First-principles data

At the r²SCAN level, gallium orthovanadate (space group C2/m, No. 12) shows a formation energy from the elements of -2.31 eV atom⁻¹.
According to r²SCAN, Sc6FeSe2 (space group P-62m) has an a of 7.392 Å, a lattice parameter c of 3.710 Å, a density of 4.574 g/cm³, a mean NN distance of 2.756 Å and a minimum atomic pair distance r_min of 2.570 Å.
At the r2SCAN+SOC level, Pb8Te (space group I4/mmm) (remark: doubtful: it includes the strain energy of another functional's geometry) shows a formation energy from the elements of -0.01 eV atom⁻¹.
According to r2SCAN+D3(BJ)-ATM, Y4AgZn (space group P4/mmm) has a mean atomic volume of 26.6 A^3/atom.
According to r²SCAN, bismuth at the titanium position in Ti2GeO6 (space group P42/mnm, No. 136) (1 in 8) (remark: doubtful) has a total spin magnetic moment of the cell of 0.333 μ_B and a max. atomic spin moment ms of 0.062 μ_B.
At the GGA-PBEsol level, Ba2MnSi3 (space group Fmmm, No. 69) shows a mean atomic volume of 25.0 A^3/atom.
According to HSE, a thin (100)-oriented layer of Ag3Sn (about 9 Å thick ({11-20} on the underlying hexagonal axes), with Au for the outermost Ag) has a computed band-gap energy of 0.00 eV.
At the HISS level, SrLaPt2P2 (space group P-3m1, No. 164) shows a computed band-gap energy of 0.00 eV.
At the r²SCAN level, a neutral Br vacancy in BaCa2Br6 (space group P-31m) (27-atom cell) shows a total spin magnetic moment of the cell of 1 μ_B and a max. atomic spin moment ms of 0.072 μ_B.
According to GGA-PBEsol, RhPt2CuNi4 (space group I4/mmm, No. 139) has a mean atomic volume of 12.1 A^3/atom.
According to HISS, the (110) surface of Ba3ZnN2O (space group P4/mmm, No. 123) (11.5 Å film) has a computed direct gap Eg,dir of 1.652 eV.
At the r²SCAN level, the (001) surface of LuPtAl (space group Pnma, No. 62) (11.5 Å film) shows a surface energy of 1.70 J/m^2.
At the EAM (force field) level, Ta2Mo (space group P-3m1, No. 164) shows an elastic tensor component C44 of 72.14 GPa, a Voigt-Reuss-Hill Poisson ratio ν_VRH of 0.330, a polycrystalline longitudinal elastic wave velocity vl of 4.608 km s⁻¹, a polycrystalline transverse sound velocity of 2.320 km s⁻¹ and an elastic Debye temperature θD of 300.5 K.
At the LDA level, the (100) surface of Ru5Ir4 (space group I4/mmm, No. 139) (16.1 Å film) shows a density of states within about 0.2 eV of the Fermi energy of 1.124 states/eV per atom.
At the rVV10 level, rhenium(III) iodide (space group P21/m, No. 11) shows a formation energy from the elements of -0.40 eV atom⁻¹. In the lab, ReI3 (phase not stated) shows a formation enthalpy of -10 kJ/mol (single crystal, 298 K).
According to r²SCAN, silver at the zinc position in Fe2ZnAl (space group I-4m2, No. 119) (1 in 9) has a density of states within about 0.4 eV of the Fermi energy of 0.521 states/eV per atom, a spin polarization around the Fermi energy of -44.90 %, a total spin magnetic moment of the cell of 45.33 μ_B and a max. atomic spin moment ms of 2.724 μ_B.
At the r²SCAN level, a neutral vacancy on the germanium sublattice in GeGa4Se7 (space group Pc, No. 7) (48-atom cell) shows a computed largest gap near EF of 1.520 eV and a computed energy gap between occupied and unoccupied states of 0.206 eV.
According to HSE03, Mn3AgN (space group P-4m2, No. 115) has a max. atomic spin moment ms of 3.808 μ_B. Experimentally, Mn3AgN (Pm-3m) has an ordered moment of 3.1 μB (powder, for Mn, 4.2 K, neutron diffraction).
According to r²SCAN, silver at the indium position in rocksalt indium(III) phosphide (space group Fm-3m, No. 225) (1 in 16) has a density of states within about 0.4 eV of the Fermi energy of 0.423 states/eV per atom.
According to BEEF-vdW, Y6Ga6SeS2 (space group C2/m, No. 12) (remark: doubtful: it includes the strain energy of another functional's geometry) has an enthalpy of mixing ΔH_mix from the R-3m end members Y2Ga2Se and Y2Ga2S of 3.258 meV per atom.
At the GGA-PBEsol level, the (100) surface of Ta2Pd (space group P4/nmm) (8.2 Å film) shows an E_vac − EF of 4.06 eV.
At the MS0 level, AgNCO (space group P21/m) shows an average electron effective mass of 1.67 m0.
According to r²SCAN, SnSiC2 (space group R3m, No. 160) has an a of 3.316 Å and a lattice parameter c of 17.22 Å.
At the MS1 level, the (010) surface of SrScCuTe3 (space group P21/m, No. 11) (10.5 Å film) shows a conduction band minimum below the vacuum level of 3.79 eV.
According to r2SCAN+rVV10, a neutral vacancy on the hafnium sublattice in Co6Hf2ZrSi6 (space group C2/m, No. 12) (30-atom cell, from the pure elements) has an energy of formation of 4.28 eV.
According to HSE, Ag3Al5 (space group P1) has a density of states within about 0.4 eV of the Fermi energy of 0.239 states/eV per atom.
At the r2SCAN+rVV10 level, the (10-10) surface of SrNiCu2 (space group R-3m, No. 166) (3.6 Å film) shows a density of states within about 0.2 eV of the Fermi energy of 0.907 states/eV per atom.
According to r²SCAN, the (311) surface of Ra2Si (space group Fm-3m, No. 225) (9.7 Å film) has a computed band-gap energy of 0.00 eV.
According to r²SCAN, CaPtGe (space group P-62m) has a mean atomic volume of 19.5 A^3/atom. Experimentally, CaPtGe (Pnma) has a volume of 19.59 Å³/atom (diffraction).
According to SevenNet-l3i5 (machine-learned potential), a neutral N interstitial in NaBa4B3N6 (space group Im-3m) (28-atom cell, from the pure elements) has an energy of formation of 1.85 eV.
At the r²SCAN level, NiAuSn8Sb10 (space group Cmmm, No. 65) shows an avg. distance from Ni to its 6 NNs of 2.859 Å.
According to r²SCAN, a neutral titanium-on-germanium antisite defect in Ti5Ge2Si (space group Fmmm, No. 69) (32-atom cell) has a mean outward relaxation of the nearest neighbours around the defect of 0.027 Å and a largest displacement of a host atom of 0.068 Å.